First-principles data

phonons alone in r2SCAN, at 300 K gives Ti3GaO [Cmcm] (spin-orbit: if heavy) a phonon-limited electrical resistivity at room temperature of 54.62 uOhm cm and an electron λ_mfp (300 K, r2SCAN, any SOC correction applied) of 2.8 nm. Experiment gives Ti3GaO (Cmcm) a resistivity of 160 μΩ cm (along c, 300 K).
phonons alone in PBEsol, with the spins held in order, at 300 K gives FeCo3Al2 [P4/mmm] a phonon-limited electrical resistivity at room temperature of 5.76 uOhm cm.
phonons alone in PBEsol, with the spins held in order, at 300 K predicts that FeCo8 [I4/mmm] has a phonon-limited electrical resistivity at room temperature of 2.40 uOhm cm and a phonon-limited electron mean free path at room temperature of 61.2 nm.
the Boltzmann equation for a metal (on r2SCAN's electron-phonon coupling, with PBEsol's spin-orbit correction) gives HfZrC2 [R-3m] (spin-orbit: if heavy) a phonon-limited electrical resistivity at room temperature of 15.60 uOhm cm, a lowest principal value of ρe-ph at room temperature from r2SCAN with any correction for spin-orbit interaction of 15.58 uOhm cm, a resistivity along the most resistive direction divided by that along the least resistive (r²SCAN, any spin-orbit correction included) of 1.00, an electron λ_mfp (300 K, r2SCAN, any SOC correction applied) of 24.7 nm, a τ_Drude (300 K, r2SCAN, SOC-corrected where applicable) of 29.0 fs and a r2SCAN resistivity of a square wire of width 8 nm at room temperature, including any spin-orbit correction of 58.9 uOhm cm.
phonons alone in PBEsol, with the spins held in order, at 300 K predicts that MnIr2 [Immm] has a phonon-limited electrical resistivity at room temperature of 18.12 uOhm cm and a phonon-limited electron mean free path at room temperature of 5.1 nm.
phonons alone in r2SCAN, at 300 K gives Zr4BN2 [C2/m] (spin-orbit: if heavy) a phonon-limited electrical resistivity at room temperature of 38.16 uOhm cm and an electron λ_mfp (300 K, r2SCAN, any SOC correction applied) of 5.8 nm.
phonons alone in r2SCAN, at 300 K predicts that Li4CuGa3 [R3m] (spin-orbit: if heavy) has a phonon-limited electrical resistivity at room temperature of 9.30 uOhm cm and an electron λ_mfp (300 K, r2SCAN, any SOC correction applied) of 13.1 nm.
phonons alone in r2SCAN, at 300 K gives Y5Mg4Ru4 [I4/mmm] (spin-orbit: if heavy) a phonon-limited electrical resistivity at room temperature of 10.26 uOhm cm and an electron λ_mfp (300 K, r2SCAN, any SOC correction applied) of 14.3 nm.
the Boltzmann equation for a metal (on r2SCAN's electron-phonon coupling, with PBEsol's spin-orbit correction) gives HfZr2C2 [C2/m] (spin-orbit: if heavy) a phonon-limited electrical resistivity at room temperature of 22.36 uOhm cm, a lowest principal value of ρe-ph at room temperature from r2SCAN with any correction for spin-orbit interaction of 18.35 uOhm cm, a resistivity along the most resistive direction divided by that along the least resistive (r²SCAN, any spin-orbit correction included) of 1.74, an electron λ_mfp (300 K, r2SCAN, any SOC correction applied) of 8.6 nm, a τ_Drude (300 K, r2SCAN, SOC-corrected where applicable) of 17.4 fs and a r2SCAN resistivity of a square wire of width 8 nm at room temperature, including any spin-orbit correction of 34.7 uOhm cm.
phonons alone in PBEsol, with the spins held in order, at 300 K predicts that L12 MnNi3 [Pm-3m] has a phonon-limited electrical resistivity at room temperature of 5.82 uOhm cm and a phonon-limited electron mean free path at room temperature of 19.7 nm. When it is measured, the resistivity is 30 μΩ cm (ordered fcc, atomically ordered, before neutron irradiation).
the Boltzmann equation for a metal (on r2SCAN's electron-phonon coupling, with PBEsol's spin-orbit correction) gives TiTaN [P4/nmm] (spin-orbit: if heavy) a phonon-limited electrical resistivity at room temperature of 38.36 uOhm cm, a lowest principal value of ρe-ph at room temperature from r2SCAN with any correction for spin-orbit interaction of 30.98 uOhm cm, a resistivity along the most resistive direction divided by that along the least resistive (r²SCAN, any spin-orbit correction included) of 2.37, an electron λ_mfp (300 K, r2SCAN, any SOC correction applied) of 5.1 nm, a τ_Drude (300 K, r2SCAN, SOC-corrected where applicable) of 11.4 fs and a r2SCAN resistivity of a square wire of width 8 nm at room temperature, including any spin-orbit correction of 47.5 uOhm cm.
phonons alone in r2SCAN, at 300 K gives RbIn2As2 [P63/mmc] (spin-orbit: if heavy) a phonon-limited electrical resistivity at room temperature of 74.97 uOhm cm and an electron λ_mfp (300 K, r2SCAN, any SOC correction applied) of 7.9 nm.
phonons alone in PBEsol, with the spins held in order, at 300 K gives Fe5Ir3 [P4/mmm] a phonon-limited electrical resistivity at room temperature of 25.49 uOhm cm and a phonon-limited electron mean free path at room temperature of 4.1 nm.
phonons alone in r2SCAN, at 300 K gives ZrTiC [Imma] (spin-orbit: if heavy) a phonon-limited electrical resistivity at room temperature of 46.76 uOhm cm and an electron λ_mfp (300 K, r2SCAN, any SOC correction applied) of 8.3 nm.
phonons alone in PBEsol, with the spins held in order, at 300 K gives Mn2Co4NiSiB2 [P4/mbm] a phonon-limited electrical resistivity at room temperature of 33.41 uOhm cm and a phonon-limited electron mean free path at room temperature of 8.5 nm.
phonons alone in PBEsol, with the spins held in order, at 300 K gives Mn5Co6Ga [Cmmm] a phonon-limited electrical resistivity at room temperature of 33.78 uOhm cm.
phonons alone in r2SCAN, at 300 K predicts that ScZrAs2 [R-3m] (spin-orbit: if heavy) has a phonon-limited electrical resistivity at room temperature of 24.54 uOhm cm and an electron λ_mfp (300 K, r2SCAN, any SOC correction applied) of 5.9 nm.
the Boltzmann equation for a metal (on r2SCAN's electron-phonon coupling, with PBEsol's spin-orbit correction) predicts that Sc3SbTe2 [R-3m] (spin-orbit: if heavy) has a phonon-limited electrical resistivity at room temperature of 31.37 uOhm cm, a lowest principal value of ρe-ph at room temperature from r2SCAN with any correction for spin-orbit interaction of 27.88 uOhm cm, a resistivity along the most resistive direction divided by that along the least resistive (r²SCAN, any spin-orbit correction included) of 1.20, an electron λ_mfp (300 K, r2SCAN, any SOC correction applied) of 7.3 nm, a τ_Drude (300 K, r2SCAN, SOC-corrected where applicable) of 15.6 fs and a r2SCAN resistivity of a square wire of width 8 nm at room temperature, including any spin-orbit correction of 48.0 uOhm cm.
the Boltzmann equation for a metal (on r2SCAN's electron-phonon coupling, with PBEsol's spin-orbit correction) predicts that ScW2 [Fd-3m] (spin-orbit: if heavy) has a phonon-limited electrical resistivity at room temperature of 20.92 uOhm cm, a lowest principal value of ρe-ph at room temperature from r2SCAN with any correction for spin-orbit interaction of 20.92 uOhm cm, a resistivity along the most resistive direction divided by that along the least resistive (r²SCAN, any spin-orbit correction included) of 1.00, an electronic mean free path ℓ at room temperature of 4.6 nm, a τ_Drude (300 K, r2SCAN, SOC-corrected where applicable) of 9.9 fs and a r2SCAN resistivity of a square wire of width 8 nm at room temperature, including any spin-orbit correction of 31.8 uOhm cm.
phonons alone in r2SCAN, at 300 K gives La2Pd4GaGe3 [P4mm] (spin-orbit: if heavy) a phonon-limited electrical resistivity at room temperature of 66.11 uOhm cm and an electron λ_mfp (300 K, r2SCAN, any SOC correction applied) of 2.5 nm.
the Boltzmann equation for a metal (on r2SCAN's electron-phonon coupling, with PBEsol's spin-orbit correction) predicts that Sc2SbS [R-3m] (spin-orbit: if heavy) has a phonon-limited electrical resistivity at room temperature of 39.37 uOhm cm, a lowest principal value of ρe-ph at room temperature from r2SCAN with any correction for spin-orbit interaction of 33.81 uOhm cm, a resistivity along the most resistive direction divided by that along the least resistive (r²SCAN, any spin-orbit correction included) of 1.74, an electron λ_mfp (300 K, r2SCAN, any SOC correction applied) of 4.5 nm, a τ_Drude (300 K, r2SCAN, SOC-corrected where applicable) of 8.4 fs and a r2SCAN resistivity of a square wire of width 8 nm at room temperature, including any spin-orbit correction of 51.5 uOhm cm.
phonons alone in PBEsol, with the spins held in order, at 300 K predicts that α-Sr2VO4 [I4/mmm] has a phonon-limited electrical resistivity at room temperature of 39.78 uOhm cm.
phonons alone in r2SCAN, at 300 K gives CaPdGa [Pnma] (spin-orbit: if heavy) a phonon-limited electrical resistivity at room temperature of 30.28 uOhm cm and an electron λ_mfp (300 K, r2SCAN, any SOC correction applied) of 5.8 nm.
phonons alone in r2SCAN, at 300 K gives Zr4BN3 [R-3m] (spin-orbit: if heavy) a phonon-limited electrical resistivity at room temperature of 32.77 uOhm cm and an electron λ_mfp (300 K, r2SCAN, any SOC correction applied) of 5.2 nm.
phonons alone in PBEsol, with the spins held in order, at 300 K predicts that Ni4H [Pm-3m] has a phonon-limited electrical resistivity at room temperature of 4.70 uOhm cm and a phonon-limited electron mean free path at room temperature of 27.92 nm.
the Boltzmann equation for a metal (on r2SCAN's electron-phonon coupling, with PBEsol's spin-orbit correction) predicts that Hf2Mo2C3 [R-3m] (spin-orbit: if heavy) has a phonon-limited electrical resistivity at room temperature of 29.78 uOhm cm, a lowest principal value of ρe-ph at room temperature from r2SCAN with any correction for spin-orbit interaction of 29.10 uOhm cm, a resistivity along the most resistive direction divided by that along the least resistive (r²SCAN, any spin-orbit correction included) of 1.07, an electron λ_mfp (300 K, r2SCAN, any SOC correction applied) of 4.1 nm, a τ_Drude (300 K, r2SCAN, SOC-corrected where applicable) of 6.8 fs and a r2SCAN resistivity of a square wire of width 8 nm at room temperature, including any spin-orbit correction of 41.1 uOhm cm.
phonons alone in PBEsol, with the spins held in order, at 300 K predicts that Mn3Co4Ga [P4/mmm] has a phonon-limited electrical resistivity at room temperature of 33.72 uOhm cm.
phonons alone in r2SCAN, at 300 K predicts that ScRu2Al [Fm-3m] (spin-orbit: if heavy) has a phonon-limited electrical resistivity at room temperature of 20.24 uOhm cm and an electron λ_mfp (300 K, r2SCAN, any SOC correction applied) of 3.6 nm.
phonons alone in PBEsol, with the spins held in order, at 300 K gives MnNi2 [Immm] a phonon-limited electrical resistivity at room temperature of 18.52 uOhm cm and a phonon-limited electron mean free path at room temperature of 7.7 nm.
phonons alone in r2SCAN, at 300 K gives NbNi2B2 [C2/m] (spin-orbit: if heavy) a phonon-limited electrical resistivity at room temperature of 30.91 uOhm cm and an electron λ_mfp (300 K, r2SCAN, any SOC correction applied) of 5.1 nm.
phonons alone in r2SCAN, at 300 K predicts that Ti6ON2 [Pnnm] (spin-orbit: if heavy) has a phonon-limited electrical resistivity at room temperature of 31.46 uOhm cm and an electron λ_mfp (300 K, r2SCAN, any SOC correction applied) of 6.6 nm.
phonons alone in PBEsol, with the spins held in order, at 300 K gives Fe6Ga2B [P-62m] a phonon-limited electrical resistivity at room temperature of 20.71 uOhm cm and a phonon-limited electron mean free path at room temperature of 9.0 nm.